Computed values

L12 Pt3Sn (Pm-3m) by MS0 -> D(E) averaged from about 0.2 eV below to about 0.2 eV above EF 0.307 states/eV per atom, average band velocity magnitude at EF 3.370 10⁵ m/s
SiO2 (Ibam), -3.6% uniaxial strain along [100] by r²SCAN+D4 -> calculated band gap 6.54 eV; vs experimental value: unstrained SiO2 (quartz, P3121): band gap = 9.0 eV (approximate)
TiAuAl (F-43m) by BEEF-vdW -> calculated Eg^dir 0.693 eV
BaAl2O4 (P6322), +1.8% shear strain between [1-100] and [0001] by DFT (r2SCAN) -> average nearest-neighbor distance ⟨dNN⟩ 1.899 Å, minimum first-shell distance around Ba 2.812 Å, largest Ba–ligand distance in the first coordination shell 3.097 Å
ZrGa2Ge (P4/mmm) by hybrid DFT (HSE06) (remark: doubtful) -> average band velocity magnitude at EF 7.394 10⁵ m/s
Ba2Zn3S5 (Cmmm) by DFT (r2SCAN) -> atomic volume 25.3 Å³/atom
BeZn2CdSeTe3 (Pm), at 8 GPa by DFT (PBEsol) (remark: without LO-TO splitting) -> maximum zone-center phonon frequency (no LO-TO splitting) 538 cm⁻¹
Mn3Ga (Fm-3m) by DFT-LDA (remark: not the ground state) -> D(E) averaged from about 0.2 eV below to about 0.2 eV above EF 1.544 states/eV per atom, average band velocity magnitude at EF 1.285 10⁵ m/s, spin polarisation in the vicinity of the Fermi level 60.94 %, largest local spin magnetic moment μ_spin 2.712 μ_B; vs experimental value: Mn3Ga (I4/mmm): ordered moment = 3 μB (powder, for Mn, neutron diffraction)
NiGe (nickel monogermanide) (P213) by MS1 -> atomic volume 12.6 Å³/atom; vs experimental value: NiGe (Pnma): volume = 13.40 Å³/atom (diffraction)
ScSbNi2O6 (R3), (11-20)-plane biaxial strain: -1.5%, cell clamped out of plane by DFT (r2SCAN) (remark: not the ground state) -> largest local spin magnetic moment μ_spin 1.669 μ_B, strain energy Es 6.822 meV atom⁻¹, mean in-plane stress σ∥ (positive = tensile) -6.966 GPa; vs experimental value: unstrained ScSbNi2O6 (R3): ordered moment = 1.72 μB (for Ni, 4 K, neutron powder diffraction)
Cs2SrF4 (I4/mmm), at 2 GPa by hybrid DFT (HSE06) -> calculated Eg^dir 7.873 eV
TiIr2Ga (Fm-3m) by HSE12 -> D(E) averaged from about 0.2 eV below to about 0.2 eV above EF 0.724 states/eV per atom, average band velocity magnitude at EF 2.924 10⁵ m/s
MgCrCl6 (R-3) by hybrid DFT (HSE06) -> VRH shear modulus G 19.65 GPa, Young's modulus (Voigt–Reuss–Hill average) 47.84 GPa, elastic modulus C11 47.39 GPa, elastic modulus C12 10.40 GPa, elastic modulus C13 19.32 GPa, elastic modulus C33 68.45 GPa
KInO2 (P-3m1) by DFT (PBEsol) -> VRH shear modulus G 44.45 GPa, Young's modulus (Voigt–Reuss–Hill average) 115.0 GPa, elastic modulus C11 189.6 GPa, elastic modulus C12 69.95 GPa, elastic modulus C13 27.95 GPa
MoRuAl (I4mm) by TM -> D(E) averaged from about 0.2 eV below to about 0.2 eV above EF 0.507 states/eV per atom, average band velocity magnitude at EF 4.414 10⁵ m/s, direction-averaged Drude plasma frequency 4.593 eV, in-plane Drude plasma frequency 4.677 eV, ωp ∥ c 4.420 eV, ρ0λ averaged over transport directions 11.88 10⁻¹⁶ Ω m²
Lu2BiAsO8 (C2), +2.4% (001) biaxial strain by DFT (PBEsol) (remark: doubtful: the cells may differ in a second way, such as a distortion that only some of them made, so their differences needn't come from the stated change) -> atomic volume 12.2 Å³/atom